At the GFN1-xTB (tight binding) level, AlGa₄P₄Sb [Cm] shows a cell volume per atom of 23.2 Å³/atom.
At the DFT-HSE06 level, ordered Ge₀.₅Si₀.₅C [P-4m2] shows a calculated maximum gap around the Fermi energy of 2.323 eV and a calculated energy gap between occupied and unoccupied states of 2.323 eV.
According to PET-OMat-S (machine-learned potential), As₂Pd [C2/c] has a ΔE_f of -0.26 eV/atom.
At the DFT-PBEsol level, Pb₄SSe₄Sn₂Te [Amm2] shows a mean bond length at the S site for 6-fold coordination of 3.021 Å.
At the DFT (LDA) level, C substituting for Ge (site 3 of 6) in SiGe [P3m1] (1 in 18) shows a substitution energy E_sub of 1.26 eV.
At the HSE06@PBE level, Cd₃Cl₄F₂ [I4/mmm] shows a calculated band gap of 4.01 eV.
At the DFT-PBEsol level, bcc Nb (remark: doubtful) shows a DOS within ~0.4 eV of E_F of 1.353 states/eV per atom.
According to WC, GaInS₃ [R3c] has a calculated lowest direct band-gap energy E_dir of 0.379 eV. When GaInS3 (P61) is measured, the band gap is 2.73 eV (imaging spectroscopic ellipsometry).
At the DFT (LDA) level, Au₄O₃S₃ [C2] (remark: doubtful) shows a static dielectric constant ε_0 of 15.8.
According to DFT-PBEsol, F₃In [R-3c] has a calculated maximum gap around the Fermi energy of 3.692 eV and a calculated energy gap between occupied and unoccupied states of 3.692 eV. Experimentally, it has a band gap of 8.2 eV.
At the DFT-PBE level, a (10-10)-oriented surface of C₈Rb [P6/mmm] (17.2 Å thick film) shows an average nearest-neighbor distance of 1.619 Å, a separation of the film's two opposite outermost atomic planes of 18.15 Å and a shortest interatomic distance of 1.431 Å.
At the DFT-PBEsol level, a neutral Fe vacancy in FePd [P63/mmc] (36-atom cell, Fe-rich) shows a defect formation enthalpy ΔH_f of 1.34 eV.